Pt3PdSi4 (space group Pm), Ge substituting for Si (site 3 of 4), 1 in 16 by DFT (PBEsol) -> substitution energy 0.5 eV
orthorhombic Ge3Si3Sn4 (space group No. 44), Al_Sn (next to 2 Si and 2 Sn), 25% Al by DFT (PBE) -> lattice constant a 4.105 Å, lattice constant b 4.212 Å, lattice constant c 30.53 Å, mean distance from the doped site to its 4 nearest neighbours 2.626 Å, change in volume per atom -3.885 %
orthorhombic O5Ta2 (space group No. 65), Nb_Ta, 1 in 8 by DFT (PBEsol) -> lattice constant a 3.844 Å, lattice constant b 13.02 Å, lattice constant c 3.864 Å, mean distance from the doped site to its 6 nearest neighbours 1.993 Å, change in volume per atom -0.082 %
anatase IrO2 (space group I41/amd), neutral N interstitial, 30-atom cell by r2SCAN meta-GGA -> density of states within about 0.4 eV of the Fermi level 0.468 states/eV per atom
cubic CoFe(1 1 0) surface (space group No. 221), 3.9 Å film by revPBE (remark: doubtful: it includes the strain energy of another functional's geometry) -> surface energy 2.7 J/m2
normal spinel Al2MgO4 by DFT (PBE) -> volume 10 Å³/atom [observed: volume 9.45 Å³/atom (diffraction)]
monoclinic GeO4Si (space group No. 4) by SevenNet-0+D3(BJ) (machine-learned potential) -> volume 14 Å³/atom
hcp Pd (space group P63/mmc) by AM05 (remark: doubtful) -> density of states within about 0.4 eV of the Fermi level 1.691 states/eV per atom
tetragonal LaNbO4(0 0 1) surface (space group No. 88), 5.9 Å film by PET-OMAD-S (machine-learned potential) -> surface energy 0.3 J/m2
GeBiSbSe4 (space group R3m), sheet, 1 layer by PET-OMAD-S (machine-learned potential) (remark: doubtful: it includes the strain energy of another functional's geometry) -> formation energy -0.3 eV/atom
15R-SZn by DFT (PBE) -> volume 20 Å³/atom [observed: volume 19.85 Å³/atom (15-layer polytype, diffraction)]
GeSi3 (space group R3m) by PET-OMat-S (machine-learned potential) -> formation energy 0.0 eV/atom
cubic LaO(1 1 0) surface (space group No. 225), 7.2 Å film by DFT (PBEsol) -> work function 2.6 eV
cubic AgBr (space group No. 216) by PBE0 -> computed band gap 3.0 eV [observed: AgBr (Fm-3m): band gap 2.69 eV]
trigonal AsGaInN(11-20) surface (space group No. 156), 7.2 Å film by DFT (PBEsol) -> ionization potential 4.7 eV
rhombohedral C3Ga4 (space group No. 166), V_C^{0} (4-fold site), 28-atom cell, C-rich by DFT (PBEsol) (remark: doubtful) -> formation energy 0.5 eV
rhombohedral GaInO3 (space group No. 148) by DFT (PBE) -> volume 12 Å³/atom [observed: GaInO3 (P63/mmc): volume 11.42 Å³/atom (diffraction)]
cubic GaLu2Mg(1 1 0) surface (space group No. 225), 10.0 Å film by DFT (PBEsol) -> surface energy 1.1 J/m2
ilmenite-type MgMnO3 by r2SCAN meta-GGA -> lattice constant a 4.930 Å, lattice constant c 13.69 Å [observed: a = 4.943, c = 13.725 Å (powder neutron diffraction)]
orthorhombic GeNiPdSi (space group No. 31) by DFT (PBEsol) -> volume 14 Å³/atom
orthorhombic HfO6Sr2Zr (space group No. 53), Zr_Hf^{0}, 40-atom cell, from the pure elements by DFT-LDA (remark: doubtful: it includes the strain energy of another functional's geometry) -> formation energy 0.5 eV
zinc-blende GaSb (space group F-43m), (110) surface, 11.0 Å film by HSE06 hybrid DFT -> ionization potential 4.9 eV [observed: ionisation energy 4.91 eV ((110) face)]
beta-AuSe(0 1 0) surface (space group No. 12), 7.5 Å film by r2SCAN meta-GGA (remark: doubtful: it includes the strain energy of another functional's geometry) -> surface energy 0.9 J/m2
rhombohedral MoPtSe6Sn (space group No. 146) by PET-OMAD-S (machine-learned potential) (remark: doubtful: it includes the strain energy of another functional's geometry) -> formation energy -0.3 eV/atom
SeTe7Ti2Zr2, ultrathin sheet by DFT (PBEsol) -> work function 5.0 eV
tetragonal FeNiS2Tl(1 0 0) surface (space group No. 119), 3.7 Å film by DFT (PBEsol) (remark: not the ground state) -> density of states within about 0.2 eV of the Fermi level 0.853 states/eV per atom, spin polarisation near the Fermi level -51.83 %, largest spin moment on one atom 2.006 μB
Al3As2Sb (space group P3m1), (11-20) surface, 6.2 Å film by DFT (PBEsol) (remark: doubtful: the gap is so narrow that the bands may be crossed or inverted) -> computed band gap 0.1 eV
SnHfTi2O8 (space group P3m1) by MACE-MPA-0+D3(BJ) (machine-learned potential) -> highest zone-centre vibration of the computed cell 946.1 cm⁻¹
c-BP(1 1 0) surface, 19.2 Å film by r2SCAN meta-GGA -> computed band gap 0.6 eV [observed: bulk BP (zinc blende, F-43m): band gap 2.0 eV]
rhombohedral AsHg2I(11-20) surface (space group No. 160), 6.7 Å film by DFT (PBEsol) -> ionization potential 5.5 eV
hexagonal CNNbTa (space group No. 186), V_Nb^{0}, under -0.8% of biaxial strain in the (0001) plane, 32-atom cell by DFT (PBE) (remark: doubtful: the average over energy may be far from the value at the Fermi level itself, and can even change the other way) -> density of states within about 0.4 eV of the Fermi level 0.271 states/eV per atom
layered hexagonal AlN(10-10) surface (space group No. 194), 11.4 Å film by DFT (PBE) -> computed band gap 1.9 eV [observed: bulk AlN (adamantine, P63mc): band gap 6.2 eV (300 K)]